As measured, SrSi2 (P4132) has a volume of 23.04 Å³/atom (diffraction). According to optB88-vdW, the strontium silicide SrSi2 (P4132) has a volume of 23.7 Å³ per atom.